Computed values

WMoTe2S2, sheet
functional: PBE
a-axis lattice constant: 3.217 angstrom
unit-cell parameter b: 6.294 angstrom
⟨d_NN⟩: 2.543 angstrom
thickness excluding van der Waals radii: 3.466 angstrom
shortest S–X distance (X in the first shell): 2.375 angstrom
maximum first-shell S–neighbour separation r_max: 2.419 angstrom

LaFeNi₄ in P-6m2, No. 187, +2.4% biaxial strain in the (11-20) plane, other dimensions held
functional: PBEsol
mean density of states in a window of roughly ±0.2 eV centred on E_F: 1.048 states/eV per atom
spin polarization around the Fermi energy: -60.68 %
max. atomic spin moment m_s: 2.602 Bohr magnetons
avg. in-plane stress (+ = tension): 7.444 GPa
experiment: unstrained LaFeNi4 (alloy, P6/mmm): ordered moment = 2.11 μB (for Fe, 20 K, neutron powder diffraction)

NiAs-type cobalt monoantimonide in P6₃/mmc, No. 194
functional: r²SCAN
mean atomic volume: 16.5 Å3/atom
experiment: volume = 16.79 Å³/atom (diffraction)

ordered W₀.₅Mo₀.₅SeTe in P3m1, No. 156, -2.4% uniaxial strain along [1-100]
functional: PBE+D3(BJ)
remark: without LO-TO splitting
highest optical phonon frequency at Γ: 323 cm-1

Ga₃As₂N, 2D slab, on the lattice of Ga3P2N
functional: LDA
electron effective mass m*: 0.12 m_0

ordered W₀.₅Mo₀.₅SSe, 2D slab, +3.2% uniaxial strain along a shortest lattice vector, other dimensions held
functional: Stillinger-Weber (force field)
remark: without LO-TO splitting
highest optical phonon frequency at Γ: 466 cm-1

HfSnSi₂O₈ in Immm, No. 71
functional: SevenNet-0 (machine-learned potential)
compression modulus: 245 GPa

CdHg5Te6 in Pm
functional: PBE
compression modulus: 34 GPa

NbZr₂SnO₈ in Amm2, No. 38
functional: MACE-MPA-0 (machine-learned potential)
remark: without LO-TO splitting
highest optical phonon frequency at Γ: 654 cm-1

BiSb₃Se₆ in R3m, No. 160, +1.5% shear strain between [1-100] and [0001]
functional: PET-OMat-S+D3(BJ) (machine-learned potential)
strain energy per atom: 0.421 meV atom⁻¹
shear component of the stress tensor: 0.357 GPa

dwornikite (H₂NiSO₅), +2% uniaxial strain along [001]
functional: PBE
maximum first-shell S–neighbour separation r_max: 1.508 angstrom
mean transverse strain ε_trans: -0.525 %

PdAg₃ in I4/mmm, No. 139, +1.5% uniaxial strain along [001]
functional: PET-OMat-S (machine-learned potential)
remark: without LO-TO splitting
highest optical phonon frequency at Γ: 170 cm-1

Ga2TeS in P-6m2
functional: r2SCAN+rVV10
mean atomic volume: 25.9 Å3/atom

KBiZr₂O₆ in Fm-3m, No. 225
functional: r2SCAN+SOC
remark: doubtful
reciprocal of the direction-averaged inverse hole effective mass: 1.699 m_0

CuAuSn6Bi2 in C2
functional: MACE-MPA-0 (machine-learned potential)
mean atomic volume: 26.6 Å3/atom

alpha-BFO, +1.2% biaxial strain in the (0001) plane
functional: MACE-MPA-0 (machine-learned potential)
mean atomic volume: 13.4 Å3/atom
experiment: unstrained BiFeO3 (R3c): volume = 12.47 Å³/atom (295 K, diffraction)

In₂GaAl₄P₇ in Imm2, No. 44, +1% biaxial strain in the (001) plane, other dimensions held
functional: PBE
⟨d_NN⟩: 2.422 angstrom
shortest In–X distance (X in the first shell): 2.550 angstrom
maximum first-shell In–neighbour separation r_max: 2.581 angstrom

Ag2Se in Pn-3m, at 1.5 GPa
functional: PBE0@PBE
calculated band-gap energy: 3.42 eV
experiment: Ag2Se (β) at ambient pressure: band gap = 0.07 eV

ZrSi₂O₆ in C2, No. 5
functional: HSE06
calculated band-gap energy: 6.98 eV

Mo₇Ag in C2/m, No. 12, +2% biaxial strain in the (001) plane
functional: PET-OMat-S (machine-learned potential)
mean atomic volume: 16.3 Å3/atom

Ga₃Sb₂P₅ in R3m, No. 160
functional: PET-OMAD-S (machine-learned potential)
mean atomic volume: 21.4 Å3/atom

calcium thiogallate in Cccm, No. 66, -0.75% uniaxial strain along [100]
functional: PBEsol
strain energy per atom: 0.498 meV atom⁻¹
σ_uniaxial (tensile > 0): -0.908 GPa

skutterudite iridium triantimonide, -0.8% uniaxial strain along [111]
functional: SevenNet-0 (machine-learned potential)
strain energy per atom: 0.272 meV atom⁻¹
σ_uniaxial (tensile > 0): -0.419 GPa

pyrochlore-type lanthanum zirconate, -2.4% uniaxial strain along [001], other dimensions held
functional: LDA
electron effective mass m*: 0.87 m_0